Computed values

Calculations on In1 O5 V2 [Cmcm] with r2SCAN+U yield a bulk elastic modulus of 174 GPa.

With r2SCAN, we obtain for CuSn2As3 [Cc] a bulk elastic modulus of 63 GPa.

When LiTaO3 (R3c) is measured, the bulk modulus is 126.36 GPa (trigonal, 298 K, Hill average of measured adiabatic single-crystal elastic constants). Calculations on LiNbO3-type LiTaO3 with r2SCAN+U yield a bulk elastic modulus of 134 GPa.

With r2SCAN, we obtain for L12 LaPd3 a bulk elastic modulus of 119 GPa.

Calculations on TiPd2Al3 [P4/mmm] with r2SCAN yield a bulk elastic modulus of 149 GPa.

When ScB2 (P6/mmm) is measured, the bulk modulus is 196 GPa (powder, high-pressure X-ray diffraction). With r2SCAN, we obtain for AlB2-type ScB2 a bulk elastic modulus of 196 GPa.

With r2SCAN+rVV10, we obtain for In2AlPS3 [Cm] a bulk elastic modulus of 40 GPa.

Calculations on Au1 Ca4 Ga3 [Pmm2] with PBEsol yield a bulk elastic modulus of 41 GPa.

Calculations on L12 Mn3Ir [Pm-3m] with r2SCAN yield a bulk elastic modulus of 143 GPa.

Calculations on B1 Ge3 V5 [P6_3/mcm] (spin-restricted) with r2SCAN yield a bulk elastic modulus of 198 GPa.

With r2SCAN, we obtain for Na1 P1 Sr1 [P-62m] a bulk elastic modulus of 41 GPa.

Calculations on Si1 Ta1 Y1 [P4/nmm] with r2SCAN yield a bulk elastic modulus of 112 GPa.

With r2SCAN, we obtain for Al1 Co1 Ni6 [P4/mmm] a bulk elastic modulus of 209 GPa.

Calculations on Tb2NiMnO6 [P21/c] with r2SCAN+U yield a bulk elastic modulus of 196 GPa.

With r2SCAN+U, we obtain for Ni5SiO4(BO3)2 [Pnma] a bulk elastic modulus of 201 GPa.

With r2SCAN, we obtain for Al4 Mn3 [Immm] a bulk elastic modulus of 73 GPa.